Simulation summary

ordered CoSeBr0.5Cl0.5 [Pmm2] / r2SCAN+rVV10 / calculated E_gap 0.00 eV
MnPt6In [Fm-3m] / DFT (r2SCAN) / calculated E_gap 0.00 eV
CsMgBi [P4/nmm] / HSEsol / calculated E_gap 1.11 eV
Sr2PbS3 [P-3m1] / hybrid DFT (HSE06) / calculated E_gap 2.77 eV
Hf4Zr2N [C2/m] / DFT (r2SCAN) / calculated E_gap 0.00 eV
YCuSe2 [C2/m] / hybrid DFT (HSE06) / calculated E_gap 2.10 eV
Cs2NaScCl6 (cesium sodium scandium chloride) [R-3m] / r2SCAN+rVV10 / calculated E_gap 4.39 eV
Rb2AgPS4 [Ibam] / hybrid DFT (HSE06) / calculated E_gap 3.03 eV [expt.: Rb2AgPS4 (P-1): band gap 2.6 eV (298 K, diffuse reflectance)]
SrCa2SiH2 [Pnma] / DFT (r2SCAN) / calculated E_gap 0.74 eV
Gd8Mg4Ni7 [Amm2] / DFT (r2SCAN) / calculated E_gap 0.00 eV
Ni11Be9 [C2/m] / DFT (r2SCAN) / calculated E_gap 0.00 eV
SrPtO3 [Cmcm] / DFT (r2SCAN) / calculated E_gap 1.38 eV
NbVS4Cl4 [C2] / hybrid DFT (HSE06) / calculated E_gap 2.28 eV
CsSnICl2 [Cm] / hybrid DFT (HSE06) / calculated E_gap 1.82 eV
Li2BeF4 [Pbam] / hybrid DFT (HSE06) / calculated E_gap 11.15 eV
SrTiGe [P4/nmm] / DFT (PBE) / calculated E_gap 0.00 eV
NaBaSeF [P4/nmm], start: HSE06 / GW (G0W0@HSE06) / calculated E_gap 5.03 eV
CaTaO2N (calcium tantalum oxynitride) [Cc] / hybrid DFT (HSE06) / calculated E_gap 3.37 eV [expt.: CaTaO2N (Pnma): optical gap 2.4 eV (powder, diffuse reflectance onset)]
Cs2AgLuCl6 [Fm-3m] / hybrid DFT (HSE06) / calculated E_gap 5.19 eV
Sr3P4 [Fdd2] / hybrid DFT (HSE06) / calculated E_gap 1.49 eV
Cs2NiCrS4 [C2] / DFT (r2SCAN) / calculated E_gap 0.39 eV
Mg3IrO6 [R-3] / DFT (r2SCAN) / calculated E_gap 0.79 eV
PaNiGa [F-43m] / hybrid DFT (HSE06) / calculated E_gap 0.30 eV
MnFeAs [P4/nmm] / DFT (PBE) / calculated E_gap 0.00 eV